Simulation summary

According to PBEsol+DMFT, Ti2CoPt2CuAl2 (space group P-4m2, No. 115) (+1.5% shear strain between [001] and [100]) (remark: not the ground state) has a calculated band gap of 0.00 eV. According to rev-vdW-DF2, 1T''-VTe2 (space group C2/m) (+2% biaxial strain in the (010) plane) has a N(E) within ~0.2 eV of EF of 0.625 states/eV per atom, a strain energy of 4.843 meV/atom and a mean biaxial stress (tension positive) of 1.539 GPa. As measured, Nb (bcc, Im-3m) has a Debye temperature of 275 K (298 K). As measured, Nb (cubic, Im-3m) has a transverse speed of sound of 2.149 km/s (0 K). At the r2SCAN level, Nb (space group Fd-3m) shows a polycrystalline transverse sound velocity of 2.409 km/s and an elastic Debye temperature θD of 304.7 K. At the PBEsol level, MnGeSe4 (space group C2/m, No. 12) shows a N(E) within ~0.2 eV of EF of 0.336 states/eV per atom, a spin polarisation of the electronic states near the Fermi level of 5.42 % and a largest atomic spin magnetic moment of 3.248 μ_B. At the PBEsol level, NpRh2Ge2 (space group I4/mmm, No. 139) (+1.5% biaxial strain in the (110) plane) shows a N(E) within ~0.2 eV of EF of 1.813 states/eV per atom, a spin polarisation of the electronic states near the Fermi level of 74.89 %, a largest atomic spin magnetic moment of 3.662 μ_B, a strain energy of 7.103 meV/atom and a mean biaxial stress (tension positive) of 4.425 GPa. At the r2SCAN level, MgCdZn5O7 (space group R3m) (at 2.5 GPa) shows a lattice parameter along the a axis of 3.241 Å, a cell length c of 56.43 Å, a ρ of 5.586 g/cm³, an average nearest-neighbour interatomic distance of 1.968 Å, a minimum distance from Cd to its nearest neighbors of 2.146 Å and a longest Cd–neighbour distance in the first coordination sphere of 2.193 Å. At the WC level, Mo3Ru3AgAl (space group Pmm2, No. 25) (+1.5% shear strain between [010] and [001]) shows a N(E) within ~0.2 eV of EF of 0.966 states/eV per atom. According to HSE06, Ta2CoZn (space group P4/mmm, No. 123) has a lowest ω_opt(Γ) (< 0 if imaginary) of 98.63 cm⁻¹. At the PBEsol level, TiRuSi (space group Pnma, No. 62) (+2% uniaxial strain along [010]) shows a calculated band gap of 0.00 eV. Experimentally, LiNiO2 (R-3m) has a highest zone-centre phonon of 545 cm⁻¹ (powder, Raman scattering). At the CHGNet 0.3.0 (machine-learned potential) level, LiNiO2 (lithium nickel dioxide) (space group C2/c, No. 15) (remark: without LO-TO splitting) shows a highest-frequency Γ mode without LO–TO splitting of 451 cm⁻¹. At the r2SCAN+D3(BJ) level, Ge3TeS3Se2 (space group P3m1, No. 156) shows an enthalpy of formation of -0.18 eV/atom. According to PBEsol, Cs2K3AuO2Te (space group P-4m2) (remark: doubtful) has a direction-averaged hole mass mh (harmonic mean) of 1.634 m_0. In experiments on unstrained C (Fd-3m), the volume is 5.67 Å³/atom (293 K, diffraction). At the r2SCAN level, C (carbon) (space group C2/m, No. 12) (+0.5% uniaxial strain along [100]) shows a cell volume per atom of 6.1 Å³ per atom. According to PBEsol, Pd4Co4Si3Ge (space group I4mm, No. 107) has a compression modulus of 208 GPa. At the mTASK level, vacancy-ordered double perovskite Rb2SeBr6 (at 8 GPa) shows a direction-averaged hole mass mh (harmonic mean) of 1.270 m_0. At the PBEsol level, MgAl2Se4 (space group Aem2) shows a cell volume per atom of 24.9 Å³ per atom.